Computed values

HSE run on CdGa7Al7PbAs16 [C2, monoclinic] finished: average volume per atom = 23.7 Å^3/atom
GGA-PBEsol run on Ti3Mo2GeC4 [P6_3/mmc, hexagonal], (10-12) face finished: work function φ = 4.05 eV
r2SCAN+rVV10 run on Ba2Mg2Sb2Te [R-3m] finished: computed energy band gap = 1.28 eV
RPA, on RPBE's structures run on Hf-Pt-Ga compound HfPt5Ga2 [I4/mmm, tetragonal], (001) face, sites: 2 finished: CO adsorption energy E_ads calculated within the random-phase approximation (RPA) = -0.05 eV
r2SCAN+rVV10, with faces that a learned potential relaxed and DFT didn't run on BaZrSn [P4/nmm] finished: nanoparticle formation energy ΔE_f at a size of 5 nm, using slab models relaxed only with a machine-learned interatomic potential = -0.356 eV per atom
HSE run on strontium beryllium phosphide SrBe2P2 [I4/mmm, tetragonal] finished: average volume per atom = 16.7 Å^3/atom
r2SCAN+rVV10 run on YZr2O5Cl [P21/c] finished: average volume per atom = 13.5 Å^3/atom
r²SCAN run on Mo5Ge3 [I4/mcm] finished: average volume per atom = 15.0 Å^3/atom
r²SCAN run on Ca8Hf3GeO16 [P2_1/m, monoclinic] finished: shear modulus of elasticity = 70 GPa, Young's modulus = 174 GPa
r²SCAN run on thallium bismuth telluride Tl9BiTe6 [I4/m, tetragonal], spin-paired calculation finished: formation energy from the elements = -0.38 eV per atom
r2SCAN+rVV10 run on CdSnP2 chalcopyrite finished: mass density = 4.82 g/cm3, signed distance to the hull of all other phases (positive above) = -31 meV/atom, energy of cohesion = 3.14 eV per atom [experimental value: density = 4.85 g/cm³ (chalcopyrite, 298 K, X-ray)]
r²SCAN run on K5V2O6(O2)3 [P1] (remark: the magnetic order is undecided) finished: total magnetic moment per atom = 0.16 μB/atom
r2SCAN for the defects, against the other code's G0W0 band edges run on rubidium bismuth oxide RbBiO2 [C2/c, monoclinic] finished: p-type pinning level above the G0W0 valence band edge = 0.97 eV
r2SCAN+U run on gallium vanadium oxide GaVO3 [P-1, triclinic] finished: total magnetic moment per atom = 0.00 μB/atom
r²SCAN run on LiCa2Si3 [Fmmm], (111) surface (remark: on (111), with the saddle 0.32 eV below the gas) finished: activation barrier E_a for dissociative adsorption of NH3(g) calculated with the r2SCAN functional = 0.00 eV
r2SCANh run on In6Ga7SbP14 [R3] finished: average volume per atom = 23.1 Å^3/atom
r²SCAN run on KYMgCdSe2S2 [R3m] finished: total magnetic moment per atom = 0.00 μB/atom
r2SCAN+rVV10 run on ordered Mg0.5Zn0.5SnAs2 [I-4, tetragonal], (121) face finished: surface formation energy = 0.83 J m⁻²
r²SCAN run on Ti-Mo-Sn compound Ti11MoSn6 [P-31m, trigonal], O_i center finished: single-atom oxygen binding energy in the host = 3.73 eV, V(host + one O atom) − V(host) = 16.7 Å^3, ΔM_tot of the cell on adding one O atom = 1.76 μ_B
the study of adsorption in BEEF-vdW (on RPBE's structures) run on Pt4AlSnGe2 [Cmc21], (110) surface, slab: large finished: BEEF-vdW ensemble spread of the H* binding energy = 0.09 eV, BEEF-vdW ensemble standard deviation of the CO adsorption energy = 0.16 eV, Bayesian error estimate (BEEF-vdW) for the difference in hydrogen and CO adsorption energies = 0.18 eV
r²SCAN run on EuSbO4 [P2_1/c, monoclinic] (remark: the magnetic order is undecided) finished: total magnetic moment per atom = 1.00 μB/atom
HSE run on CaSe [R-3m] finished: computed minimum direct energy gap = 3.87 eV, computed E_g^SOC = 2.97 eV [experimental value: CaSe (Fm-3m): smallest direct gap = 4.9 eV; CaSe (NaCl type, Fm-3m): band gap = 3.85 eV (single crystal, 2 K, indirect, X conduction band to Gamma valence band)]
r2SCAN+rVV10 run on Ga2P2HF [Pmn2_1, orthorhombic] finished: mass density = 3.46 g/cm3, energy of cohesion = 3.60 eV per atom
band alignment (HSE06, as a correction to r2SCAN+rVV10) run on Li6Cd2ZnSi3Se12 [Pmn2_1, orthorhombic], (010) face, against: water finished: CBM energy above the H⁺/H₂ level at pH 7 (HSE06) = 0.88 eV, OER driving force of photogenerated holes at pH 7 from HSE06 = 0.92 eV, lesser of the H₂ and O₂ evolution margins in neutral water at the lowest-energy facet with the HSE06 hybrid functional = 0.88 eV